First-principles data

With PBE+D3, we obtain for a neutral vacancy on the Ga sublattice (site 3 of 4) in δ-GaSe in P63mc (simulation box of 48 atoms) a calculated widest band gap in the vicinity of the Fermi level of 0.260 eV and a calculated E_gap (HOMO-LUMO) of 0.000 eV. In experiments on GaSe (P63mc), the band gap is 2.3 eV (film, 3 layers, 77 K, scanning tunnelling spectroscopy).

Calculations on the (001) surface of ZrTiSi4 in P2/c (4.3 Å film) with PET-MAD-S 1.6 (machine-learned potential) yield a surface energy of 1.89 J/m².

With r²SCAN, we obtain for a neutral vacancy on the W sublattice in WRuSi in P31m (simulation box of 27 atoms) an average displacement of first-nearest-neighbor atoms away from the defect site of -0.008 Å and a maximum host-atom displacement of 0.296 Å.

With revTPSS, we obtain for the (100) surface of In3PAs2 in I-4m2 (8.5 Å film) an ionization potential (IP) of 4.99 eV.

With r²SCAN, we obtain for ordered PbTe0.25S0.5Se0.25 in Pmmm (remark: doubtful) a reciprocal of the direction-averaged inverse hole effective mass of 0.128 m_e.

With optB88-vdW, we obtain for PtNiGeSi(010) surface in P21/m (slab thickness = 3.5 Å) (remark: doubtful: it includes the strain energy of another functional's geometry) a surface energy of 1.29 J/m².

With PBE, we obtain for TiMo(100) surface in Cmmm (slab thickness = 7.9 Å) a density of states within about 0.2 eV of the Fermi energy of 1.288 states/eV per atom.

With r²SCAN+rVV10, we obtain for CaGa2C2(110) surface in P2/m (slab thickness = 5.1 Å) (remark: doubtful: it includes the strain energy of another functional's geometry) a surface energy of 0.45 J/m².

With PBEsol+D3(BJ), we obtain for ordered In0.375Ga0.25Al0.375N in Cm a calculated E_gap of 0.94 eV.

Calculations on MoO3 in Ama2 with PBE+D3(BJ) yield a volume of 15.5 A^3/atom. As measured, MoO3 (Pnma) has a volume of 12.68 Å³/atom (293 K, diffraction).

Calculations on neutral Co on the Fe site (next to 4 B, 4 Co and 7 Fe) in Fe3CoB2 in Fmm2 (simulation box of 36 atoms) with PBE yield an average displacement of first-nearest-neighbor atoms away from the defect site of -0.001 Å and a maximum host-atom displacement of 0.010 Å.

Calculations on the (0001) surface of alpha-Ti in P63/mmc (18.6 Å film) with PBE yield a density of states within about 0.2 eV of the Fermi energy of 1.407 states/eV per atom.

Calculations on ordered BiSbSe1.5Te1.5 in Cm with PBE yield an electron effective mass of 0.14 m_e.

Calculations on AgCuO4 in Imma with PBEsol yield a calculated E_gap of 0.00 eV.

With r²SCAN, we obtain for a sheet of Al4TeSeS2 an a-axis lattice constant of 3.757 Å, a b-axis lattice constant of 6.458 Å, a mean NN distance of 2.378 Å, a separation of the outermost nuclei along the surface normal of 5.116 Å and an average bond length from S to its 3 closest atoms of 2.334 Å.

With PBE+SOC, we obtain for rhombohedral Sb(0001) surface in R-3m (slab thickness = 11.0 Å) (remark: doubtful) a density of states within about 0.2 eV of the Fermi energy of 0.081 states/eV per atom.